DFT results

According to DFT (LDA), hexagonal MgSiN2 (magnesium silicon nitride) (space group P-6m2) has a formation energy of 0.26 eV/atom. At the DFT-PBEsol level, cubic CoPt (space group Pm-3m) shows a formation energy of 0.12 eV/atom. Measurements on CoPt (P4/mmm) find a formation enthalpy of -0.13 eV/atom (thermochemical compilation). According to DFT-PBEsol, Li2Ca4HgCd (space group R-3m) has a formation energy of -0.26 eV/atom. At the DFT-HSE06 level, tetragonal TlAl2CP (space group P4mm) shows a computed smallest direct gap of 1.395 eV.